{"compound": "F", "space_group": "Cmce", "method": "r2SCAN+rVV10", "theoretical Eg [eV]": 3.75}
{"compound": "tetragonal thallium indium telluride", "experiment": "band gap = 0.86 eV (indirect)", "method": "HSE", "theoretical Eg [eV]": 0.94}
{"compound": "Mn2CuO5", "space_group": "C2/c, no. 15", "method": "r2SCAN+U", "theoretical Eg [eV]": 1.02}
{"compound": "Ba4P2O", "space_group": "I4/mmm, no. 139", "method": "HSE", "theoretical Eg [eV]": 1.30}
{"compound": "A-site-ordered perovskite Mn4Cu3CaO12", "method": "r²SCAN", "theoretical Eg [eV]": 0.33}
{"compound": "sodium cuprate(III)", "space_group": "C2/m, no. 12", "method": "GW (G0W0@HSE06)", "theoretical Eg [eV]": 3.23}
{"compound": "cubic InSc3", "method": "r²SCAN", "theoretical Eg [eV]": 0.00}
{"compound": "Ag2CaO4", "space_group": "I4_1/a, no. 88", "method": "HSE", "theoretical Eg [eV]": 2.48}
{"compound": "SnBeCu2S4", "space_group": "I-42m, no. 121", "method": "HSE", "theoretical Eg [eV]": 1.17}
{"compound": "In2Te", "space_group": "P-3m1, no. 164", "method": "HSE", "theoretical Eg [eV]": 0.00}
{"compound": "antiperovskite Sr3SbN", "space_group": "Pm-3m, no. 221", "experiment": "optical gap = 1.15 eV (at an unstated temperature, by diffuse reflectance, on a powder)", "method": "HSE", "theoretical Eg [eV]": 0.95}
{"compound": "TlLi", "space_group": "Cmcm, no. 63", "system": "spin-unpolarized", "method": "r²SCAN", "theoretical Eg [eV]": 0.00}
{"compound": "anti-Ruddlesden-Popper Sr4Sb2O", "space_group": "I4/mmm, no. 139", "method": "r2SCAN0", "theoretical Eg [eV]": 2.39}
{"compound": "SbAsSe3", "space_group": "P2_1/c, no. 14", "method": "HSE", "theoretical Eg [eV]": 1.70}
{"compound": "GaNi3Ta2", "space_group": "P6_3/mmc, no. 194", "method": "r²SCAN", "theoretical Eg [eV]": 0.00}
{"compound": "Ga4Ge3O12", "space_group": "P-1", "method": "HSE", "theoretical Eg [eV]": 4.00}